Compound	Symmetry	System	Method	Remark	Result	experimental value
LuLaH4	P4/mmm, no. 123	periodic 1/1 multilayer	DFT-PBEsol	-	bulk modulus 80 GPa	-
InPd	P6/mmm, no. 191	-	DFT-PBEsol	without LO-TO splitting	highest optical phonon frequency at Γ 232 cm^-1	-
Ta2SrBa3O9	P-3m1, no. 164	biaxially strained by -1% in the (0001) plane	DFT-r2SCAN	without LO-TO splitting	highest optical phonon frequency at Γ 844 cm^-1	-
Ga3P2As	C222, no. 21	in the In3P2As lattice	HISS	-	calculated Eg^dir 0.593 eV	-
trigonal GeSb4Te7	-	+1.6% axial strain in the [1-100] direction	DFT (LDA)	-	calculated Eg^dir 0.157 eV	-
CdHgZn2Te4	P-42m	-	DFT-PBEsol	without LO-TO splitting	highest optical phonon frequency at Γ 172 cm^-1	-
Ni2RhTi	I4/mmm, no. 139	P = 4.5 GPa	DFT-PBEsol	-	density of states within about 0.2 eV of the Fermi energy 1.131 states/eV per atom; mean carrier speed at the Fermi energy 1.872 10⁵ m/s; degree of spin polarisation around EF -28.56 %; maximum spin magnetic moment on a single atom 0.280 μB	-
zinc-blende InSb	F-43m, no. 216	-	DFT-PBEsol	-	directionally averaged lattice thermal conductivity κL at 300 K 13.46 W m⁻¹ K⁻¹; mean phonon thermal conductivity κph at 300 K, excluding phonon-isotope scattering 13.54 W m⁻¹ K⁻¹	thermal conductivity 0.16 W/(cm K) (300 K, lattice part, n-type)
PbGeSi4	P3m1, no. 156	-	DFT-HSE06	-	density of states within about 0.4 eV of the Fermi energy 0.087 states/eV per atom; polycrystalline shear modulus in the Voigt-Reuss-Hill approximation 45.21 GPa; VRH-averaged elastic modulus E 112.3 GPa; single-crystal elastic constant C11 133.9 GPa; single-crystal elastic constant C12 46.72 GPa; single-crystal elastic constant C13 33.23 GPa	-
Zn2MgRbKSe4	Cm, no. 8	-	DFT-r2SCAN	-	unit cell dimension a 15.73 Å; b 3.999 Å; length of lattice vector c 7.816 Å; crystal density 4.236 g/cm³; average distance from each atom to its closest neighbor 2.686 Å; cell angle beta (conventional cell) 108.3 deg	-
V2Mg3O8	Cmce, no. 64	biaxially strained by -1% in the (001) plane	GAM	-	V/N 11.3 Å3/atom	-
Ga3BP4	P-4m2	+0.75% biaxial strain in the (001) plane	GFN1-xTB (tight binding)	-	lowest optical phonon frequency at Γ (imaginary shown as negative) 74.22 cm^-1	-
IrNaTe2	P-3m1, no. 164	-	DFT-PBEsol	-	E_form -0.47 eV/atom	-
TeSe3O	P1, no. 1	-	DFT-HSE06	-	unit cell dimension a 4.509 Å; b 6.480 Å; length of lattice vector c 10.45 Å; crystal density 4.295 g/cm³; average distance from each atom to its closest neighbor 2.162 Å; d_min(Te–first shell) 1.825 Å	-
CuZnSc4Mg4	Cmmm, no. 65	-	DFT-r2SCAN	-	E_form -0.16 eV/atom	-
HgNa2Te2	P2_1/m, no. 11	-	DFT-HSE06	-	V/N 28.7 Å3/atom	-
ordered Cs0.5Rb0.5KAuBi	Pm, no. 6	-	DFT-HSE06	-	calculated band gap Eg 1.18 eV	-
ordered Hg0.5Zn0.5Se	Pna2_1, no. 33	-	DFT-HSE06	-	V/N 26.1 Å3/atom	-
ScBiO3	Cc	-1.5% biaxial strain in the (100) plane	DFT-r2SCAN	-	V/N 13.5 Å3/atom	unstrained ScBiO3 (C2): volume 13.73 Å³/atom (diffraction)
TaGe2	P6_222, no. 180	P = 15 GPa	HSE12s	-	lowest optical phonon frequency at Γ (imaginary shown as negative) 76.14 cm^-1	-
In3Al2SbTe6	C2/m	-	DFT-HSE06	-	calculated band gap Eg 0.00 eV	-
ordered Cd0.6Hg0.4S0.8Te0.2	Imm2, no. 44	biaxially strained by -1.5% in the (100) plane	evGW0@r2SCAN	-	calculated Eg^dir 0.747 eV	-
ZnCo4Cr3	R-3m, no. 166	-	MACE-MPA-0 (machine-learned potential)	-	V/N 11.7 Å3/atom	-
BaAu2Si2	I4/mmm	-	vdW-DF2	without LO-TO splitting	highest optical phonon frequency at Γ 285 cm^-1	-